Calculated properties

1. MgCd3Te4 [I-42m]: HSE06 computed Eg (direct) 1.95 eV
2. CaHo2ZrN4 [I4/mmm]: r2SCAN formation energy -1.86 eV atom⁻¹
3. Li3YMg4 [Im-3m], (321) surface: r2SCAN E_surf 0.61 J/m^2
4. Ca6Al2O [C2/m]: r2SCAN phonon mean free path at which the normalized cumulative κL reaches 0.5 (BTE with r2SCAN, T = 300 K) 6.4 nm, four-phonon scattering rate of heat-carrying phonons normalized to their total rate at room temperature (Boltzmann equation, r2SCAN functional) 14.2 %
5. Pt3Cd2 [I4/mmm]: r2SCAN bulk modulus B0 178 GPa
6. ZnIn4P4S [R3m]: HSE06 with spin-orbit coupling where it matters, at 300 K HSE06 electron DOS mass 0.11 mₑ
7. (10-12) Nb5N6 surface [P63/mcm]: r2SCAN E_surf 1.98 J/m^2
8. Tl2HgSiSe4 [I-42m]: r2SCAN ε∞ (r2SCAN) 8.30
9. Ti3SnO [Pm-3m]: r2SCAN maximum magnetic moment on an individual atom 0.64 μB, volume magnetization μ0M 0.52 T, abs(P(EF)) 9 %, energy by which FM order is favored over the best competing order 10 meV per magnetic atom
10. CaFeO4 [I41/a]: r2SCAN (remark: without scattering by spins) κL along a at room temperature (BTE, r2SCAN) 3.56 W m-1 K-1, b-axis κl at room temperature obtained by solving the BTE with the r²SCAN functional 3.56 W m-1 K-1, c-axis lattice thermal conductivity at room temperature from the Boltzmann transport equation with r2SCAN 2.22 W m-1 K-1, mean κ_lat at room temperature with no phonon–isotope scattering (r2SCAN phonon BTE) 3.13 W m-1 K-1, highest principal lattice thermal conductivity (LTC) at room temperature from an r2SCAN phonon BTE calculation 3.56 W m-1 K-1
11. Y2AuTe [Cmcm]: r2SCAN atomic volume 26.8 Å³ per atom
12. Hf3Ni3Sb4 [I-43d]: r2SCAN bulk modulus B0 134 GPa
13. (01-12) Ca3SnN3 surface [R-3]: r2SCAN E_surf 0.81 J/m^2
14. Sc2SiS [R-3m], temperature: 300, grain: 20, mass of: S, mass: 128.0: Boltzmann equation in r²SCAN, with S's mass set to 128 (remark: without scattering by electrons; metallic, and in good metals electrons carry most of the heat; the lattice part leaves out scattering by electrons, so may be too high) b-direction κph at room temperature from the Peierls–Boltzmann equation at the r²SCAN level, with one element assigned a different atomic mass 8.90 W m-1 K-1, phonon thermal conductivity in the c direction at room temperature from the BTE with r2SCAN force constants and one element assigned a different mass 9.74 W m-1 K-1, κl,avg (T = 300 K, grain size 20 nm, BTE/r2SCAN, mass of one species altered) 4.40 W m-1 K-1
15. NiNb3Se6 [P6322]: r2SCAN bulk modulus B0 75 GPa
16. CsNaTiO3 [Cmcm]: r²SCAN+rVV10 G-modulus 29 GPa, modulus of elasticity in tension 77 GPa
17. SrHfP2 [R-3m], temperature: 350, mass of: Hf, mass: 91.2: Boltzmann equation in r²SCAN, with Hf's mass set to 91.2 r²SCAN BTE mode-averaged phonon linewidth normalized by frequency at 350 K with mass substitution on one element 0.99 %, off-diagonal share of the phonon thermal conductivity at 350 K from r2SCAN Boltzmann transport with one atomic species assigned a different mass 1.16 %, four-phonon contribution to the total scattering rate of heat-carrying phonons at 350 K with one element's mass modified (BTE, r2SCAN) 7.7 %, κ-weighted median phonon MFP at 350 K with mass substitution on one element (Boltzmann transport, r2SCAN meta-GGA) 27.7 nm
18. In2GeTe4 [I-4]: MPB, on r²SCAN+rVV10 with the gap of HSE06 (remark: the shortest wavelength that was tried) shortest wavelength with anomalous dispersion in a waveguide 1303 nm
19. Nb4SnC2 [Cmcm]: linear response in r²SCAN r2SCAN electron-phonon coupling strength 0.79
20. InSb2Se4 [R-3m]: r²SCAN+rVV10 ρ 6.07 g cm⁻³, formation energy with respect to competing phases 90 meV/atom, energy of cohesion 3.05 eV atom⁻¹, total density of states (TDOS) at EF 0.76 per eV per atom
21. (100) Cu6ZnFe2Si3S12 surface [I-4]: r2SCAN E_surf 0.79 J/m^2
22. Rh3Cu [R-3m]: r2SCAN atomic volume 13.3 Å³ per atom
23. AgCuHgGeTe4 [I-4]: HSE06 computed Eg (direct) 0.28 eV, ρ 6.50 g cm⁻³, formation energy with respect to competing phases 5 meV/atom
24. Ir2Cu [P-3m1]: r2SCAN G-modulus 146 GPa, modulus of elasticity in tension 375 GPa
25. hexagonal ZnTe [P63mc]: HSE06 computed energy band gap 2.26 eV; vs measured: ZnTe (P63mc): band gap = 2.3 eV (nanostructure, micro-photoluminescence of single nanowires at room temperature)
26. Ba2Mn2P2O [P63/mmc]: HSE06 computed energy band gap 1.69 eV
27. CdGaSbTe [Pmn21]: r²SCAN+rVV10 formation energy -0.33 eV atom⁻¹
28. TiCrC2 [R-3m]: PBEsol atomic volume 8.9 Å³ per atom
29. RhGa2Si2 [C2/m]: r2SCAN atomic volume 15.7 Å³ per atom
30. Ti2NbBi [P4/mmm]: the bands' velocities (r²SCAN, with PBEsol's spin-orbit correction) plasma frequency (r2SCAN, with any SOC correction) 3.76 eV
31. LiCrBr4 [P2/m]: HSE06 computed Eg (direct) 2.66 eV, computed band gap in the presence of spin-orbit coupling 2.33 eV
32. TiRuSi [Ima2]: r2SCAN ρ 6.95 g cm⁻³, formation energy with respect to competing phases -14 meV/atom, energy of cohesion 6.14 eV atom⁻¹, total density of states (TDOS) at EF 0.31 per eV per atom